With GGA-PBEsol, we obtain for Cu3Au-type Ni3Mn a volume of 10.8 Å³/atom. In the lab, it shows a volume of 11.60 Å³/atom (diffraction). With GGA-PBEsol, we obtain for rutile SnO2 in P42/mnm (+2.4% biaxial strain in the (001) plane) a lattice constant a of 4.887 Å, a lattice constant c of 3.167 Å, a density of 6.616 g/cm³, a mean distance to the nearest neighbour of 2.072 Å, a shortest distance from O to its first shell of neighbours of 2.072 Å and a longest distance from O to its first shell of neighbours of 2.119 Å. Measurements on unstrained SnO2 (cassiterite, P42/mnm) find a density of 6.95 g/cm³ (single crystal). Measurements on unstrained SnO2 (rutile, P42/mnm) find a = 4.74, c = 3.19 Å. With GGA-PBEsol, we obtain for Ni2CuPb in P3m1 a density of states within about 0.4 eV of the Fermi level of 0.658 states/eV per atom. Calculations on a 2D sheet of Hf2SnS6 with GGA-PBEsol yield a computed band gap of 1.02 eV. With GGA-PBE, we obtain for Au4InBi in P-6m2 (at 8 GPa) a density of states within about 0.2 eV of the Fermi level of 0.337 states/eV per atom. With rVV10, we obtain for CdGePb2O4 in I4mm a volume of 18.5 Å³/atom. With SCAN, we obtain for Cs6CoZnCl10 in I-42m (at 4.5 GPa) a net moment of 0.17 μB/atom. Calculations on Co2FeAl in Fm-3m with GGA-PBE (remark: doubtful) yield a density of states within about 0.2 eV of the Fermi level of 0.254 states/eV per atom and a spin polarisation near the Fermi level of 71.47 %.